* CdLi2SiTe4 (I-42m): r2SCAN energy of formation -0.63 eV/atom
* CuLu$_{2}$O$_{4}$ (I4/mmm, tetragonal): N12 density of states within about 0.2 eV of the Fermi level 0.098 states/eV per atom
* TaBiPb$_{2}$O$_{6}$ (P4/mmm, tetragonal): MS2 theoretical band gap 0.00 eV
* NaBrF2 (R-3m): PBEsol volume 18.2 Å³/atom
* ScRuZn5 (P4/mmm), -2.4% biaxial strain in the (001) plane: r2SCAN+D3(BJ)-ATM density of states within about 0.2 eV of the Fermi level 0.580 states/eV per atom, energy relative to the unstrained cell 5.201 meV/atom, mean in-plane stress, positive in tension -1.789 GPa
* TiLiNaTeO$_{6}$ (R3, rhombohedral): mBJ (remark: doubtful) mean electron mass 1.93 m_e
* NiO (I4/mmm), spins up-up-down: PBEsol+U+SOC largest spin moment on one atom 1.764 μB, largest orbital moment on one atom, in size 0.173 μB; vs expt.: NiO (Fm-3m): ordered moment = 1.8 μB (for Ni, antiferromagnetic)
* Mg$_{4}$Hg$_{3}$CdS$_{2}$Se$_{6}$ (Cm, monoclinic), uniaxial ε_[010] = +2%, ε$_{⊥}$ = 0: PBEsol+D3(BJ) mean electron mass 0.08 m_e
* CoVSi (P$\bar{6}$2m, hexagonal), lattice fixed to that of MnCoSi: OFR2 density of states within about 0.2 eV of the Fermi level 0.821 states/eV per atom, spin polarisation near the Fermi level 21.81 %, largest spin moment on one atom 0.551 μB
* corundum-type In2O3 (R-3c): PET-MAD-S 1.6+D3(BJ) (machine-learned potential) volume 12.6 Å³/atom; vs expt.: volume = 12.61 Å³/atom (diffraction)
* ErLa2O4Cl (P4/mmm): r2SCAN (remark: not the ground state) volume 18.1 Å³/atom
* dimanganese nitride (Mn$_{2}$N) (P6$_{3}$/mmc, hexagonal): PET-OMat-S (machine-learned potential) (remark: without LO-TO splitting) top optical phonon 566 cm-1
* Ru$_{2}$CeAs$_{2}$ (I4/mmm, tetragonal), +2% (001) biaxial strain, out-of-plane dimension fixed: r2SCAN density of states within about 0.2 eV of the Fermi level 1.678 states/eV per atom, spin polarisation near the Fermi level 69.48 %, largest spin moment on one atom 0.642 μB
* krypton (Kr) (R$\bar{3}$m, rhombohedral), under an applied pressure of 8 GPa: RS-DDH+SOC theoretical band gap 10.82 eV; vs expt.: Kr (solid, Fm-3m) at ambient pressure: band gap = 11.6 eV (single crystal)
* Ti$_{2}$CSn (Ama2, orthorhombic): r2SCAN volume 18.8 Å³/atom
* spinel zinc gallate, under uniaxial strain of +1.6% in the [001] direction: vdW-DF3-opt1 theoretical smallest direct gap 2.596 eV
* MgAlInGeO6 (R3): r2SCAN+rVV10 energy of formation -2.54 eV/atom
* C54H58Ge2 (P-1): rVV10 density 1.343 g/cm³, mean distance to the nearest neighbour 1.160 Å, lattice constant a 8.923 Å, lattice constant b 9.649 Å, lattice constant c 13.47 Å, mean distance from the Ge site to its 4 nearest neighbours 1.983 Å
* KAlTe2 (P42/m), -1.5% biaxial strain in the (001) plane: evGW0@PBEsol theoretical band gap 3.55 eV
* Tl$_{2}$SeCl$_{4}$Br$_{2}$ (I4/mmm, tetragonal), biaxially strained by -1.5% in the (001) plane: DSH theoretical smallest direct gap 3.881 eV
* AlGa$_{2}$In$_{3}$P$_{6}$ (Pm, monoclinic), [010], [100] shear strain component = +2.25%: r2SCAN mean distance to the nearest neighbour 2.405 Å, shortest distance from Al to its first shell of neighbours 2.350 Å, longest distance from Al to its first shell of neighbours 2.414 Å
* ZnHg4Se2Te3 (I-4m2), +1% biaxial strain in the (001) plane: PBEsol energy relative to the unstrained cell 0.806 meV/atom, mean in-plane stress, positive in tension 0.428 GPa
* NbRu2Co (Pmm2): r2SCAN lattice constant a 3.790 Å, lattice constant b 3.814 Å, lattice constant c 7.539 Å, density 10.79 g/cm³, mean distance to the nearest neighbour 2.638 Å
* SiGa (I-4m2): PBEsol density of states within about 0.2 eV of the Fermi level 0.432 states/eV per atom
* quicklime (CaO) (P6$_{3}$/mmc, hexagonal): r2SCAN volume 13.9 Å³/atom; vs expt.: CaO (Fm-3m): volume = 13.97 Å³/atom (293 K, diffraction)
* C$_{4}$H$_{9}$PO$_{4}$Se (Pc, monoclinic): HSE06+D3 shortest distance from C to its first shell of neighbours 1.089 Å, longest distance from C to its first shell of neighbours 1.312 Å
* Mo$_{8}$V (I4/mmm, tetragonal): PET-OMAD-S (machine-learned potential) energy of formation -0.05 eV/atom
* C$_{18}$H$_{8}$B$_{2}$N$_{4}$O$_{4}$ (P$\bar{1}$, triclinic), under an applied pressure of 1 GPa: HSEsol (remark: doubtful) hole mass (harmonic mean over directions) 0.976 m_e
* CdSr$_{3}$O$_{4}$ (Pm$\bar{3}$m, cubic): MACE-MPA-0 (machine-learned potential) volume 16.5 Å³/atom
* Y5Ti3N8 (R-3m): PBEsol volume 12.2 Å³/atom
* SrPdO3 (P63/mmc): r2SCAN+rVV10 volume 13.3 Å³/atom
* Rb2K2Zn2SnSi (Amm2): r2SCAN density 3.125 g/cm³, mean distance to the nearest neighbour 3.006 Å, lattice constant a 6.428 Å, lattice constant b 10.92 Å, lattice constant c 7.974 Å, mean distance from the Zn site to its 2 nearest neighbours 2.465 Å